rutile PtO2: theory against experiment

Lattice constant a
- calculated, DFT (PBEsol): 4.518 Å
- calculated, r2SCAN meta-GGA: 4.546 Å
- lab: 4.485 Å (powder)

Lattice constant c
- calculated, DFT (PBEsol): 3.198 Å
- calculated, r2SCAN meta-GGA: 3.193 Å
- lab: 3.13 Å (powder)